First-principles data

Formula; Space group; System; observed; Theory; Average volume per atom [Å³ per atom]
IrPt₂PdSi₄; No. 6; (010) biaxial strain, ε = +2%; -; r²SCAN; 15.0
YAu2Zn5; Immm; -1.5% biaxial strain in the (001) plane; -; r²SCAN; 17.4
ZrTiVN₃; No. 164; P3̄m1-ordered, unlike-pair fraction 33%; -; PBEsol; 9.8
In₃Ga₃P₅As; No. 156; -2% [11̄00] uniaxial strain; -; r²SCAN; 23.1
Zr₄RhMn; No. 97; -; -; r²SCAN; 19.6
InPt₅Pd₂; No. 139; -; -; HSE06; 15.5
Cu₂HgGeS₄; No. 40; -; Cu2HgGeS4 (I-42m): volume 19.84 Å³/atom (diffraction); r²SCAN; 20.3
ZnGa₂GeO₆; No. 187; -; -; r²SCAN; 10.8